DFT results

We ran DFT (r2SCAN) on Fr2CsK3Br6 (C2/m) and found that its ρ_calc is 3.782 g cm⁻³, its average nearest-neighbour interatomic distance is 3.424 Å, its length of lattice vector a is 8.514 Å, its unit-cell edge length b is 14.74 Å, its unit-cell edge length c is 8.701 Å and its angle between the a and c axes of the conventional cell is 109.0 °.
Measurements on H2CdO2 (P-3m1) find a band gap of 4.45 eV (nanostructure, 40 nm, optical absorption). When gamma-H2CdO2 (biaxial ε_∥ = +3%, (001) plane) is calculated with hybrid DFT (HSE06), the calculated band gap E_g is 3.41 eV.
When CsMg4PAs2 (P4/mmm) (+1% biaxial strain in the (100) plane) is calculated with DFT (r2SCAN), the strain-induced change in total energy is 1.180 meV per atom and the average in-plane stress (tensile positive) is 0.704 GPa.
When tetragonal Ga1 Hg2 Y3 (P4/mmm) is calculated with DFT (PBEsol), the E_form is -0.62 eV atom⁻¹.
We ran BEEF-vdW on orthorhombic ordered Cd0.25Hg0.5Zn0.25Te (Amm2) and found that its isotropic aggregate V_S is 1.424 km s⁻¹ and its elastic Debye temperature θ_D is 144.0 K.
When tetragonal Ag8 Sc1 Ta1 (P4/m) is calculated with DFT (PBEsol), the minimum optical phonon frequency ω_min at the Γ point (imaginary modes negative) is 86.82 1/cm.
When monoclinic Bi1 Cs2 La1 S4 (P2/m) is calculated with SevenNet-l3i5 (machine-learned potential), the E_form is -1.33 eV atom⁻¹.
When tetragonal Ba1 Ge2 Ni1 Rh1 (I-4m2) is calculated with TPSS, the E_form is -0.56 eV atom⁻¹.
We ran PET-OMat-S (machine-learned potential) on monoclinic Ag5 Ir2 (C2/m) and found that its G_Hill is 26.79 GPa, its VRH Young's modulus is 73.90 GPa, its Poisson's ratio (Voigt–Reuss–Hill average) is 0.379, its aggregate compressional wave velocity V_P is 3.275 km s⁻¹, its isotropic aggregate V_S is 1.444 km s⁻¹ and its elastic Debye temperature θ_D is 188.5 K.
When orthorhombic Li3 O4 Rh1 (Cmmm) is calculated with hybrid DFT (HSE06) (remark: not the ground state), the atomic volume is 8.7 Å3/atom.
We ran HSE06+D3(BJ) on rhombohedral Cl1 H1 S1 Zr1 (R3m) (under uniaxial strain of -2.4% in the [1-100] direction) and found that its atomic volume is 15.8 Å3/atom.
When monoclinic Cu4 S3 Te1 Ti1 (Cm) is calculated with DFT (PBEsol) (remark: doubtful), the directionally averaged hole effective mass (harmonic mean) is 0.889 m₀.